Relaxed structures from a DFT study of Pd on C's site in Si2CN4 (Aea2)

They can include metastable forms and reference structures, such as a clean host or a free molecule. Learned potentials proposed many of the starting structures, and made any amorphous part.

A periodic cell (C11N48PdSi24, charge -2, atomic moments summing to 1.7 μB), relaxed in r2SCAN with forces of up to 0.14 eV/Å left:
84
Lattice="10.9346 0 0 5.4673 -6.963 -7.2743 5.4673 6.963 -7.2743" pbc="T T T"
C 16.406 0.005 -14.358
Pd 10.907 -0.005 -13.781
C 19.016 -0.06 -11.76
C 13.8 0.053 -11.776
N 19.076 -1.263 -11.672
N 13.885 -1.154 -11.699
N 18.903 1.146 -11.74
N 13.771 1.259 -11.741
Si 7.745 -4.058 -9.755
Si 10.471 -2.819 -9.778
Si 11.398 2.822 -9.778
Si 14.123 4.061 -9.756
Si 13.165 -4.196 -9.738
Si 15.906 -2.838 -9.691
Si 16.9 2.842 -9.691
Si 8.707 4.2 -9.743
N 10.98 -1.205 -9.605
C 10.929 0.002 -9.644
N 10.878 1.209 -9.628
N 16.209 -1.191 -9.376
C 16.408 0.001 -9.41
N 16.608 1.193 -9.369
N 11.661 -3.804 -8.972
N 14.391 -3.26 -8.967
N 8.958 -3.067 -8.993
N 12.912 3.067 -8.994
N 7.478 3.274 -8.969
N 10.21 3.81 -8.973
N 17.15 -3.783 -8.946
N 15.65 3.778 -8.947
Si 11.471 -4.158 -7.294
Si 14.197 -2.939 -7.291
Si 8.902 -2.587 -7.341
N 8.906 -0.899 -7.265
N 12.905 0.886 -7.303
Si 12.962 2.578 -7.343
Si 7.679 2.955 -7.293
Si 10.401 4.169 -7.294
Si 6.175 -3.969 -7.219
C 13.332 -0.229 -7.164
C 8.529 0.236 -7.158
Si 15.686 3.945 -7.218
N 10.945 -5.752 -7.057
N 10.932 5.762 -7.057
N 13.712 -1.357 -6.979
N 8.203 1.384 -7.003
N 15.72 -3.15 -6.562
N 6.156 3.149 -6.562
N 13.011 -3.95 -6.539
N 7.593 -3.252 -6.539
N 10.339 -3.114 -6.539
N 11.532 3.124 -6.538
N 14.282 3.207 -6.528
N 8.859 3.973 -6.537
N 6.435 -5.354 -6.267
N 15.391 5.331 -6.278
Si 7.544 -4.252 -5.069
Si 14.331 4.247 -5.068
Si 4.892 -2.81 -4.882
Si 6.048 2.805 -4.881
Si 13.105 -4.213 -4.833
Si 10.351 -2.826 -4.831
Si 11.518 2.83 -4.832
Si 8.763 4.214 -4.829
N 5.114 -1.154 -4.616
C 5.47 -0.003 -4.649
C 10.933 0.002 -4.563
N 5.825 1.147 -4.625
N 10.751 -1.193 -4.529
N 11.114 1.197 -4.534
N 11.589 -3.801 -4.101
N 6.143 -3.694 -4.126
N 3.382 -3.2 -4.128
N 8.832 -3.207 -4.149
N 7.559 3.19 -4.128
N 13.036 3.209 -4.148
N 4.799 3.691 -4.124
N 10.281 3.806 -4.102
N 2.902 -1.122 -2.253
N 8.204 -1.28 -2.173
C 8.13 -0.079 -2.23
C 2.807 0.083 -2.236
N 8.034 1.128 -2.236
N 2.732 1.285 -2.169

A periodic cell (C11N48PdSi24), relaxed in r2SCAN with forces of up to 0.13 eV/Å left:
84
Lattice="10.9346 0 0 5.4673 -6.963 -7.2743 5.4673 6.963 -7.2743" pbc="T T T"
C 16.403 -0.003 -14.359
Pd 10.931 0.001 -13.689
N 13.575 1.316 -11.956
N 19.231 -1.317 -11.944
C 19.082 -0.119 -11.914
C 13.722 0.119 -11.92
N 13.881 -1.075 -11.826
N 18.918 1.074 -11.823
Si 10.44 -2.847 -9.761
Si 11.431 2.841 -9.761
Si 13.167 -4.161 -9.726
Si 7.665 -4.13 -9.683
Si 15.834 -2.77 -9.726
Si 16.969 2.778 -9.724
Si 14.202 4.133 -9.681
Si 8.707 4.164 -9.727
N 10.805 -1.203 -9.606
C 10.938 -0.003 -9.629
N 11.07 1.196 -9.606
N 16.021 -1.134 -9.411
C 16.4 0.005 -9.443
N 16.779 1.144 -9.395
N 11.654 -3.794 -8.968
N 17.122 -3.61 -8.958
N 8.934 -3.177 -8.979
N 12.937 3.174 -8.981
N 15.683 3.621 -8.956
N 10.216 3.787 -8.969
N 14.37 -3.221 -8.949
N 7.497 3.233 -8.949
Si 11.486 -4.17 -7.293
Si 6.021 -3.761 -7.271
Si 14.132 -2.818 -7.296
Si 8.842 -2.736 -7.318
Si 13.029 2.734 -7.32
Si 7.736 2.819 -7.299
Si 15.847 3.763 -7.267
Si 10.385 4.163 -7.295
C 8.484 0.102 -7.156
N 10.991 -5.762 -7.05
N 13.415 -1.308 -7.115
N 8.562 -1.095 -7.121
C 13.387 -0.104 -7.148
N 13.313 1.093 -7.13
N 8.451 1.306 -7.14
N 10.878 5.757 -7.061
N 5.538 -5.27 -6.699
N 5.393 5.271 -6.687
N 13.03 -3.922 -6.544
N 7.546 -3.533 -6.531
N 10.313 -3.153 -6.532
N 15.692 -2.831 -6.544
N 6.177 2.828 -6.544
N 11.557 3.148 -6.532
N 14.322 3.533 -6.529
N 8.841 3.918 -6.545
Si 13.139 -4.255 -4.86
Si 7.677 -4.021 -4.886
Si 14.193 4.021 -4.884
Si 8.729 4.254 -4.863
Si 10.444 -2.81 -4.847
Si 4.873 -2.737 -4.826
Si 6.063 2.734 -4.826
Si 11.423 2.81 -4.845
N 10.898 -1.205 -4.56
C 10.932 0.001 -4.587
N 10.963 1.207 -4.552
N 5.074 -1.134 -4.36
C 5.47 0 -4.398
N 5.867 1.135 -4.346
N 11.621 -3.847 -4.124
N 6.157 -3.673 -4.139
N 3.395 -3.25 -4.113
N 8.905 -3.093 -4.101
N 12.963 3.092 -4.102
N 7.54 3.251 -4.112
N 4.778 3.67 -4.139
N 10.248 3.851 -4.125
N 2.869 -1.164 -2.238
C 2.667 0.02 -2.164
C 8.271 -0.016 -2.166
N 8.089 1.172 -2.242
N 8.458 -1.204 -2.035
N 2.458 1.204 -2.034

A periodic cell (C11N48PdSi24, atomic moments summing to 1.5 μB), relaxed in r2SCAN with forces of up to 0.25 eV/Å left:
84
Lattice="10.9346 0 0 5.4673 -6.963 -7.2743 5.4673 6.963 -7.2743" pbc="T T T"
C 16.381 -0.008 -14.331
C 13.673 -0.004 -11.895
C 19.098 -0.035 -11.863
N 13.507 1.19 -11.89
N 18.907 1.155 -11.859
N 13.85 -1.193 -11.833
N 19.265 -1.23 -11.794
Si 7.615 -4.133 -9.691
Si 13.166 -4.139 -9.694
Si 10.412 -2.856 -9.71
Si 15.841 -2.722 -9.725
Si 11.47 2.789 -9.698
Si 16.935 2.887 -9.701
Si 8.76 4.141 -9.721
Si 14.188 4.157 -9.691
N 16.09 -1.076 -9.506
C 10.915 -0.029 -9.461
C 16.362 0.093 -9.48
N 10.689 -1.213 -9.431
N 11.13 1.158 -9.426
N 16.625 1.265 -9.393
N 17.116 -3.568 -8.953
N 8.92 -3.3 -8.952
N 11.646 -3.783 -8.949
N 14.355 -3.136 -8.949
N 12.978 3.171 -8.948
N 7.5 3.286 -8.936
N 10.247 3.76 -8.946
N 15.704 3.813 -8.937
N 16.127 -5.539 -7.366
Si 11.476 -4.155 -7.278
Si 5.943 -3.999 -7.298
Si 8.735 -2.856 -7.293
Si 14.17 -2.781 -7.272
Si 7.677 2.781 -7.287
Si 13.138 2.832 -7.269
Si 10.391 4.129 -7.268
C 8.27 -0.023 -7.173
N 8.214 1.181 -7.19
Si 15.919 4.057 -7.232
N 8.338 -1.226 -7.117
N 11.084 -5.778 -7.029
N 13.663 -1.189 -7.021
C 13.603 0.014 -7.036
N 13.529 1.217 -6.983
N 10.727 5.764 -7.031
N 5.86 5.456 -6.848
N 7.487 -3.776 -6.532
N 12.99 -3.803 -6.528
N 10.245 -3.194 -6.529
N 15.707 -3.008 -6.513
N 6.125 2.917 -6.528
N 11.622 3.183 -6.52
N 8.873 3.767 -6.523
N 14.362 3.794 -6.524
Si 7.655 -4.152 -4.86
Si 13.125 -4.171 -4.856
Si 10.382 -2.817 -4.857
Si 8.73 4.149 -4.857
Si 4.932 -2.81 -4.824
Si 6.022 2.747 -4.821
Si 11.46 2.818 -4.846
Si 14.214 4.125 -4.845
N 10.712 -1.181 -4.603
C 10.879 0.012 -4.626
N 11.04 1.206 -4.587
N 5.315 -1.218 -4.451
C 5.498 -0.029 -4.45
N 5.676 1.159 -4.361
N 6.139 -3.818 -4.105
N 11.621 -3.754 -4.106
N 3.42 -3.221 -4.104
N 8.873 -3.184 -4.098
N 13.003 3.111 -4.105
N 7.532 3.172 -4.1
N 4.801 3.756 -4.115
N 10.258 3.816 -4.111
N 3.072 -1.109 -2.352
N 8.314 -1.19 -2.165
C 2.655 0.005 -2.202
C 8.211 0.012 -2.184
N 8.091 1.209 -2.157
N 2.181 1.127 -1.984
Pd 0.894 0.006 -0.421

A periodic cell (C11N48PdSi24, charge +2), relaxed in r2SCAN with forces of up to 0.19 eV/Å left:
84
Lattice="10.9346 0 0 5.4673 -6.963 -7.2743 5.4673 6.963 -7.2743" pbc="T T T"
C 16.409 -0.014 -14.306
C 13.659 -0.016 -11.899
N 13.521 1.18 -11.936
N 13.788 -1.213 -11.817
N 19.207 -1.242 -11.786
C 19.123 -0.038 -11.845
N 19.035 1.166 -11.841
Si 7.651 -4.161 -9.683
Si 13.148 -4.171 -9.676
Si 10.415 -2.841 -9.677
Si 15.797 -2.728 -9.735
Si 11.482 2.768 -9.678
Si 16.99 2.818 -9.708
Si 8.796 4.12 -9.698
Si 14.191 4.135 -9.688
N 10.635 -1.208 -9.35
N 16.091 -1.117 -9.414
C 10.908 -0.035 -9.409
C 16.433 0.038 -9.428
N 11.169 1.141 -9.402
N 16.779 1.187 -9.365
N 11.643 -3.784 -8.928
N 17.116 -3.578 -8.945
N 8.919 -3.32 -8.924
N 14.359 -3.184 -8.926
N 12.983 3.177 -8.93
N 7.513 3.307 -8.918
N 10.267 3.741 -8.924
N 15.699 3.675 -8.939
N 16.222 -5.277 -7.839
Si 11.481 -4.168 -7.256
Si 8.776 -2.831 -7.27
Si 14.145 -2.775 -7.26
Si 7.714 2.812 -7.271
Si 13.131 2.812 -7.255
Si 15.863 3.953 -7.263
N 5.659 5.523 -7.262
Si 5.999 -3.798 -7.248
Si 10.424 4.131 -7.25
N 8.34 -1.213 -7.105
N 13.639 -1.191 -7.05
C 8.234 -0.011 -7.132
N 8.122 1.189 -7.12
N 11.072 -5.779 -6.998
C 13.613 0.013 -7.042
N 13.584 1.216 -6.973
N 10.791 5.753 -7.013
N 13.008 -3.824 -6.514
N 7.507 -3.743 -6.499
N 10.267 -3.183 -6.507
N 15.696 -2.98 -6.467
N 6.176 3.079 -6.486
N 11.627 3.153 -6.495
N 8.895 3.79 -6.509
N 14.357 3.786 -6.499
Si 7.673 -4.155 -4.826
Si 13.157 -4.183 -4.844
Si 4.951 -2.784 -4.765
Si 10.415 -2.83 -4.832
Si 6.015 2.791 -4.786
Si 11.459 2.785 -4.829
Si 8.73 4.142 -4.838
Si 14.202 4.128 -4.816
C 10.904 -0.014 -4.574
N 10.8 -1.214 -4.526
C 5.495 -0.007 -4.483
N 5.587 1.193 -4.489
N 11.011 1.188 -4.536
N 5.393 -1.206 -4.399
N 6.147 -3.832 -4.089
N 11.638 -3.812 -4.1
N 3.425 -3.19 -4.085
N 8.889 -3.184 -4.086
N 7.539 3.146 -4.081
N 13.012 3.078 -4.084
N 4.8 3.8 -4.088
N 10.263 3.81 -4.104
N 3.145 -1.104 -2.288
C 2.699 -0.011 -2.185
N 8.485 -1.197 -2.084
C 8.232 -0.017 -2.146
N 8.001 1.162 -2.134
N 2.112 1.076 -1.954
Pd 0.652 0.112 -0.668

A periodic cell (C11N48PdSi24, charge -4), relaxed in r2SCAN:
84
Lattice="10.9346 0 0 5.4673 -6.963 -7.2743 5.4673 6.963 -7.2743" pbc="T T T"
C 16.403 0 -14.354
Pd 10.931 -0.001 -13.609
N 13.951 -1.162 -11.702
N 18.852 1.162 -11.707
C 13.699 0.028 -11.621
C 19.109 -0.026 -11.621
N 19.27 -1.202 -11.413
N 13.542 1.205 -11.419
Si 7.749 -4.01 -9.778
Si 10.467 -2.808 -9.777
Si 11.402 2.806 -9.776
Si 14.119 4.012 -9.776
Si 13.154 -4.217 -9.747
Si 15.905 -2.853 -9.692
Si 16.898 2.855 -9.692
Si 8.716 4.217 -9.745
N 11.031 -1.207 -9.591
C 10.937 -0.002 -9.638
N 10.842 1.203 -9.591
N 16.171 -1.186 -9.395
C 16.401 0.002 -9.428
N 16.633 1.189 -9.389
N 11.655 -3.81 -8.972
N 17.163 -3.769 -8.958
N 14.388 -3.291 -8.975
N 8.962 -3.062 -8.973
N 12.908 3.06 -8.974
N 7.479 3.295 -8.974
N 10.213 3.806 -8.971
N 15.639 3.77 -8.957
N 12.822 0.831 -7.35
Si 11.452 -4.153 -7.296
Si 14.205 -2.977 -7.294
Si 8.862 -2.54 -7.326
N 9.04 -0.834 -7.347
Si 13.006 2.537 -7.325
Si 7.664 2.98 -7.294
Si 10.418 4.153 -7.296
Si 6.247 -3.974 -7.21
C 13.3 -0.264 -7.208
C 8.568 0.265 -7.208
Si 15.618 3.969 -7.21
N 10.937 -5.756 -7.051
N 10.934 5.757 -7.059
N 13.733 -1.375 -7.022
N 8.142 1.378 -7.025
N 15.711 -3.21 -6.567
N 6.158 3.209 -6.568
N 12.987 -3.946 -6.535
N 10.314 -3.116 -6.546
N 7.508 -3.006 -6.483
N 14.362 2.996 -6.481
N 11.556 3.116 -6.545
N 8.882 3.949 -6.534
N 6.716 -5.327 -6.356
N 15.148 5.324 -6.359
Si 7.5 -4.326 -5.109
Si 14.368 4.326 -5.109
Si 4.91 -2.826 -4.902
Si 6.025 2.825 -4.902
Si 13.114 -4.21 -4.828
Si 10.34 -2.844 -4.841
Si 11.53 2.846 -4.84
Si 8.755 4.212 -4.827
N 5.13 -1.155 -4.67
C 5.468 0 -4.694
N 5.806 1.156 -4.661
N 10.701 -1.186 -4.555
C 10.936 0.001 -4.581
N 11.17 1.188 -4.549
N 8.854 -3.293 -4.159
N 13.014 3.301 -4.159
N 11.601 -3.775 -4.1
N 6.136 -3.694 -4.11
N 3.383 -3.169 -4.136
N 7.551 3.172 -4.137
N 4.799 3.696 -4.112
N 10.269 3.776 -4.101
N 8.19 -1.305 -2.306
C 8.109 -0.106 -2.285
C 2.827 0.107 -2.286
N 2.74 1.305 -2.318
N 2.954 -1.099 -2.233
N 7.988 1.1 -2.24

A periodic cell (C11N48PdSi24, charge -3, atomic moments summing to 0.9 μB), relaxed in r2SCAN with forces of up to 0.23 eV/Å left:
84
Lattice="10.9346 0 0 5.4673 -6.963 -7.2743 5.4673 6.963 -7.2743" pbc="T T T"
C 16.402 0.002 -14.352
Pd 10.92 -0.002 -13.492
N 13.884 -1.166 -11.71
C 13.754 0.042 -11.695
C 19.061 -0.044 -11.678
N 18.898 1.16 -11.724
N 13.678 1.239 -11.571
N 19.17 -1.235 -11.528
Si 7.752 -4.027 -9.774
Si 10.475 -2.815 -9.78
Si 11.397 2.813 -9.779
Si 14.116 4.032 -9.772
Si 13.161 -4.211 -9.745
Si 15.908 -2.845 -9.694
Si 16.896 2.85 -9.693
Si 8.712 4.211 -9.747
N 11.018 -1.207 -9.608
C 10.935 -0.001 -9.644
N 10.852 1.205 -9.609
N 16.181 -1.186 -9.386
C 16.403 0.003 -9.419
N 16.627 1.191 -9.379
N 11.661 -3.81 -8.972
N 17.163 -3.772 -8.954
N 14.393 -3.28 -8.975
N 8.964 -3.058 -8.984
N 12.909 3.054 -8.985
N 7.477 3.287 -8.976
N 10.211 3.809 -8.972
N 15.639 3.773 -8.955
Si 11.465 -4.155 -7.294
Si 14.21 -2.961 -7.295
Si 8.892 -2.549 -7.335
N 8.999 -0.849 -7.325
N 12.842 0.844 -7.331
Si 12.979 2.544 -7.334
Si 7.66 2.969 -7.296
Si 10.406 4.159 -7.295
Si 6.233 -3.972 -7.217
C 13.313 -0.255 -7.187
C 8.547 0.257 -7.187
Si 15.628 3.959 -7.217
N 10.929 5.759 -7.055
N 10.939 -5.754 -7.048
N 13.744 -1.365 -6.999
N 8.138 1.376 -7.004
N 15.723 -3.193 -6.57
N 6.149 3.196 -6.569
N 13.004 -3.948 -6.537
N 7.564 -3.109 -6.508
N 10.333 -3.109 -6.544
N 11.54 3.116 -6.544
N 14.314 3.077 -6.499
N 8.867 3.955 -6.537
N 6.582 -5.335 -6.315
N 15.253 5.321 -6.329
Si 7.511 -4.292 -5.108
Si 14.362 4.288 -5.104
Si 4.904 -2.822 -4.898
Si 6.034 2.817 -4.898
Si 13.109 -4.208 -4.829
Si 10.34 -2.832 -4.836
Si 11.529 2.84 -4.837
Si 8.757 4.207 -4.829
N 5.135 -1.159 -4.666
C 5.47 -0.003 -4.692
N 5.806 1.153 -4.663
C 10.935 0.005 -4.571
N 10.734 -1.187 -4.544
N 11.136 1.197 -4.535
N 8.837 -3.246 -4.159
N 13.029 3.26 -4.158
N 11.591 -3.788 -4.104
N 6.14 -3.695 -4.117
N 3.383 -3.18 -4.136
N 7.555 3.173 -4.136
N 4.8 3.69 -4.117
N 10.277 3.796 -4.106
C 8.111 -0.097 -2.261
C 2.824 0.099 -2.268
N 2.749 1.3 -2.257
N 8.178 -1.299 -2.243
N 2.926 -1.109 -2.238
N 8.017 1.111 -2.234

A periodic cell (C11N48PdSi24, charge -1, atomic moments summing to 0.8 μB), relaxed in r2SCAN with forces of up to 0.18 eV/Å left:
84
Lattice="10.9346 0 0 5.4673 -6.963 -7.2743 5.4673 6.963 -7.2743" pbc="T T T"
C 16.396 0.023 -14.334
Pd 10.715 -0.215 -14.047
C 13.694 0.096 -11.919
N 13.586 1.296 -11.945
N 13.816 -1.101 -11.826
C 19.001 -0.083 -11.774
N 19.058 -1.287 -11.708
N 18.893 1.127 -11.748
Si 7.736 -4.044 -9.764
Si 11.428 2.805 -9.762
Si 13.205 -4.161 -9.711
Si 10.481 -2.853 -9.737
Si 15.893 -2.714 -9.714
Si 16.943 2.905 -9.678
Si 8.748 4.21 -9.735
N 10.911 -1.216 -9.567
C 10.919 -0.01 -9.623
N 10.921 1.198 -9.633
Si 14.165 4.128 -9.646
N 16.064 -1.065 -9.395
C 16.343 0.106 -9.415
N 16.594 1.283 -9.359
N 17.199 -3.553 -8.989
N 8.977 -3.135 -8.953
N 12.953 3.06 -8.989
N 7.518 3.289 -8.953
N 10.254 3.812 -8.974
N 11.697 -3.797 -8.937
N 14.417 -3.212 -8.949
N 15.699 3.825 -8.896
N 5.96 -5.633 -7.261
Si 11.495 -4.152 -7.263
Si 6.135 -3.968 -7.33
Si 14.23 -2.918 -7.267
Si 8.857 -2.708 -7.298
N 12.881 0.868 -7.276
Si 12.963 2.557 -7.331
Si 7.724 2.899 -7.294
Si 10.414 4.178 -7.295
Si 15.732 3.836 -7.168
N 8.566 -1.064 -7.096
C 13.364 -0.224 -7.119
C 8.415 0.129 -7.121
N 8.293 1.326 -7.093
N 10.893 5.782 -7.058
N 10.959 -5.734 -7.005
N 13.803 -1.327 -6.912
N 13.034 -3.92 -6.517
N 7.593 -3.556 -6.514
N 15.758 -3.177 -6.54
N 10.344 -3.099 -6.51
N 6.2 3.054 -6.531
N 11.551 3.148 -6.538
N 14.289 3.171 -6.517
N 8.876 3.937 -6.539
N 15.452 5.182 -6.143
Si 14.328 4.176 -5.019
Si 7.719 -4.037 -4.873
Si 4.934 -2.823 -4.871
Si 13.144 -4.218 -4.818
Si 10.445 -2.742 -4.823
Si 6.085 2.768 -4.832
Si 11.498 2.89 -4.831
Si 8.759 4.249 -4.849
N 5.207 -1.185 -4.604
N 10.829 -1.12 -4.554
C 5.552 -0.033 -4.601
C 10.927 0.086 -4.553
N 5.911 1.114 -4.538
N 11.016 1.286 -4.49
N 13.038 3.191 -4.157
N 6.192 -3.728 -4.132
N 11.64 -3.74 -4.084
N 3.439 -3.225 -4.113
N 8.923 -3.103 -4.066
N 7.585 3.221 -4.101
N 4.806 3.626 -4.077
N 10.291 3.919 -4.119
N 2.955 -1.111 -2.262
C 8.161 -0.038 -2.167
C 2.769 0.085 -2.244
N 8.103 1.165 -2.209
N 2.595 1.275 -2.181
N 8.192 -1.244 -2.076

A periodic cell (C11N48PdSi24, charge -1, atomic moments summing to 2.3 μB), relaxed in r2SCAN with forces of up to 0.12 eV/Å left:
84
Lattice="10.9346 0 0 5.4673 -6.963 -7.2743 5.4673 6.963 -7.2743" pbc="T T T"
C 16.4 0.041 -14.335
Pd 10.753 -0.295 -13.822
N 13.604 1.309 -11.957
C 13.688 0.107 -11.929
N 13.773 -1.097 -11.839
N 18.924 1.131 -11.769
C 19.076 -0.076 -11.7
N 19.205 -1.266 -11.549
Si 7.737 -4.021 -9.761
Si 11.426 2.817 -9.772
Si 13.192 -4.169 -9.712
Si 10.48 -2.822 -9.749
Si 15.889 -2.732 -9.704
N 10.875 1.216 -9.7
Si 16.966 2.877 -9.685
Si 14.166 4.102 -9.652
Si 8.759 4.229 -9.743
C 10.91 0.009 -9.64
N 10.941 -1.195 -9.545
N 16.058 -1.081 -9.383
C 16.402 0.074 -9.406
N 16.731 1.233 -9.355
N 17.182 -3.6 -8.979
N 14.412 -3.228 -8.95
N 8.976 -3.106 -8.957
N 12.952 3.042 -8.984
N 7.524 3.326 -8.956
N 10.263 3.83 -8.976
N 11.685 -3.785 -8.946
N 15.685 3.74 -8.909
N 12.71 0.801 -7.358
Si 11.491 -4.135 -7.269
Si 6.126 -3.991 -7.311
Si 14.224 -2.91 -7.272
Si 8.857 -2.678 -7.301
Si 12.962 2.487 -7.329
Si 7.729 2.936 -7.298
Si 10.435 4.194 -7.297
C 13.27 -0.253 -7.167
Si 15.66 3.724 -7.184
N 5.948 -5.643 -7.068
N 8.574 -1.031 -7.093
C 8.421 0.162 -7.126
N 8.295 1.359 -7.107
N 10.944 -5.716 -7.015
N 10.911 5.799 -7.049
N 13.792 -1.314 -6.93
N 13.032 -3.914 -6.522
N 7.593 -3.532 -6.523
N 15.755 -3.157 -6.545
N 10.345 -3.076 -6.514
N 14.34 2.893 -6.46
N 6.21 3.119 -6.529
N 11.579 3.169 -6.538
N 8.893 3.958 -6.542
N 15.154 5.114 -6.346
Si 14.319 4.166 -5.042
Si 7.723 -4.021 -4.886
Si 4.935 -2.799 -4.878
Si 8.758 4.256 -4.85
Si 13.152 -4.22 -4.824
Si 10.454 -2.737 -4.822
Si 6.086 2.796 -4.838
Si 11.498 2.903 -4.835
N 5.204 -1.161 -4.607
C 5.544 -0.007 -4.613
C 10.943 0.089 -4.551
N 5.897 1.142 -4.556
N 10.851 -1.118 -4.529
N 11.03 1.292 -4.508
N 13.024 3.234 -4.151
N 11.642 -3.754 -4.09
N 6.199 -3.703 -4.14
N 3.44 -3.21 -4.12
N 8.929 -3.097 -4.076
N 7.592 3.222 -4.102
N 4.818 3.676 -4.098
N 10.287 3.925 -4.117
N 2.984 -1.086 -2.272
C 2.789 0.108 -2.252
C 8.161 -0.052 -2.172
N 8.072 1.151 -2.207
N 2.603 1.296 -2.181
N 8.232 -1.256 -2.085

A periodic cell (C11N48PdSi24, charge +1, atomic moments summing to 0.7 μB), relaxed in r2SCAN with forces of up to 0.18 eV/Å left:
84
Lattice="10.9346 0 0 5.4673 -6.963 -7.2743 5.4673 6.963 -7.2743" pbc="T T T"
C 16.404 -0.013 -14.317
C 13.666 -0.018 -11.899
C 19.119 -0.039 -11.85
N 13.538 1.181 -11.92
N 19.022 1.164 -11.851
N 13.792 -1.214 -11.826
N 19.207 -1.243 -11.784
Si 13.153 -4.162 -9.68
Si 7.63 -4.139 -9.683
Si 10.415 -2.846 -9.689
Si 15.815 -2.715 -9.724
Si 11.493 2.776 -9.683
Si 16.978 2.847 -9.694
Si 8.793 4.131 -9.699
Si 14.213 4.141 -9.679
N 10.644 -1.206 -9.379
N 16.02 -1.075 -9.449
C 10.915 -0.032 -9.424
C 16.391 0.07 -9.444
N 11.176 1.145 -9.407
N 16.757 1.213 -9.371
N 11.646 -3.776 -8.932
N 17.133 -3.525 -8.944
N 8.927 -3.323 -8.931
N 14.359 -3.177 -8.933
N 12.995 3.175 -8.933
N 7.521 3.302 -8.918
N 10.272 3.747 -8.931
N 15.724 3.743 -8.927
N 16.157 -5.392 -7.718
Si 11.48 -4.161 -7.263
Si 5.975 -3.888 -7.276
Si 8.758 -2.849 -7.276
Si 14.157 -2.785 -7.263
Si 7.707 2.793 -7.272
Si 13.147 2.817 -7.257
Si 10.421 4.127 -7.255
Si 15.902 4.015 -7.239
N 8.336 -1.227 -7.111
C 8.257 -0.023 -7.146
N 8.178 1.18 -7.142
N 11.07 -5.778 -7.009
N 13.647 -1.197 -7.037
C 13.618 0.009 -7.039
N 13.582 1.212 -6.976
N 5.692 5.56 -6.97
N 10.785 5.755 -7.024
N 7.499 -3.771 -6.512
N 13.001 -3.82 -6.512
N 10.259 -3.189 -6.51
N 15.701 -3.004 -6.48
N 6.166 3.013 -6.506
N 11.634 3.162 -6.503
N 8.896 3.78 -6.512
N 14.368 3.789 -6.507
Si 7.675 -4.158 -4.838
Si 13.153 -4.178 -4.841
Si 4.953 -2.796 -4.785
Si 10.409 -2.828 -4.836
Si 6.018 2.771 -4.808
Si 11.461 2.798 -4.833
Si 8.731 4.137 -4.842
Si 14.208 4.126 -4.827
N 10.79 -1.205 -4.552
C 10.898 -0.005 -4.594
N 11.006 1.197 -4.561
C 5.491 -0.019 -4.466
N 5.585 1.181 -4.452
N 5.388 -1.219 -4.397
N 6.152 -3.835 -4.094
N 11.638 -3.795 -4.096
N 3.429 -3.192 -4.087
N 8.89 -3.184 -4.085
N 7.537 3.144 -4.088
N 13.012 3.085 -4.092
N 4.806 3.791 -4.1
N 10.265 3.818 -4.103
N 3.125 -1.101 -2.286
C 2.686 0.002 -2.197
C 8.217 -0.012 -2.155
N 8.45 -1.194 -2.099
N 7.982 1.167 -2.15
N 2.119 1.094 -1.98
Pd 0.702 0.056 -0.623

A periodic cell (C11N48PdSi24, charge +1, atomic moments summing to 2.2 μB), relaxed in r2SCAN:
84
Lattice="10.9346 0 0 5.4673 -6.963 -7.2743 5.4673 6.963 -7.2743" pbc="T T T"
C 16.398 -0.002 -14.319
N 13.756 -1.207 -11.852
C 13.652 -0.007 -11.9
C 19.134 -0.028 -11.868
N 13.539 1.193 -11.905
N 19.238 -1.232 -11.826
N 19.018 1.171 -11.842
Si 13.148 -4.164 -9.687
Si 7.626 -4.102 -9.682
Si 10.417 -2.835 -9.697
Si 15.82 -2.738 -9.716
Si 11.485 2.788 -9.698
Si 16.976 2.828 -9.701
Si 8.785 4.128 -9.71
Si 14.203 4.139 -9.69
N 16.018 -1.087 -9.467
N 10.681 -1.199 -9.405
C 10.924 -0.02 -9.443
C 16.397 0.053 -9.445
N 11.157 1.162 -9.416
N 16.77 1.197 -9.358
N 11.637 -3.785 -8.943
N 17.1 -3.597 -8.948
N 8.921 -3.271 -8.941
N 14.353 -3.19 -8.938
N 12.987 3.172 -8.942
N 7.517 3.299 -8.927
N 15.715 3.731 -8.942
N 10.268 3.765 -8.942
N 16.231 -5.594 -7.253
Si 11.473 -4.152 -7.269
Si 5.983 -3.98 -7.283
Si 8.753 -2.828 -7.277
Si 14.165 -2.806 -7.27
Si 7.712 2.808 -7.28
Si 13.126 2.801 -7.269
Si 15.869 3.991 -7.259
Si 10.418 4.139 -7.262
N 8.347 -1.203 -7.084
C 8.264 -0.001 -7.125
N 8.186 1.203 -7.119
N 11.055 -5.767 -7.015
N 13.672 -1.212 -7.027
C 13.607 -0.009 -7.041
N 13.533 1.193 -6.99
N 5.481 5.633 -6.97
N 10.784 5.764 -7.024
N 7.51 -3.764 -6.52
N 12.994 -3.824 -6.52
N 10.262 -3.17 -6.517
N 15.705 -3.047 -6.507
N 6.176 3.067 -6.512
N 11.622 3.164 -6.509
N 8.889 3.807 -6.524
N 14.355 3.762 -6.51
Si 13.151 -4.176 -4.85
Si 7.678 -4.145 -4.848
Si 4.952 -2.803 -4.818
Si 10.414 -2.822 -4.84
Si 6.015 2.787 -4.815
Si 11.452 2.808 -4.835
Si 8.727 4.149 -4.846
Si 14.203 4.124 -4.831
C 10.909 0 -4.584
N 5.363 -1.21 -4.45
N 10.8 -1.201 -4.545
C 5.484 -0.013 -4.514
N 5.592 1.187 -4.496
N 11.021 1.201 -4.547
N 6.153 -3.82 -4.105
N 11.635 -3.801 -4.101
N 3.425 -3.177 -4.1
N 8.892 -3.174 -4.093
N 7.536 3.146 -4.096
N 13.001 3.103 -4.094
N 4.799 3.791 -4.105
N 10.257 3.825 -4.108
N 3.067 -1.112 -2.238
C 2.711 0.03 -2.194
C 8.226 -0.013 -2.15
N 8.437 -1.2 -2.096
N 8.013 1.17 -2.147
N 2.203 1.142 -1.972
Pd 0.966 -0.022 -0.578
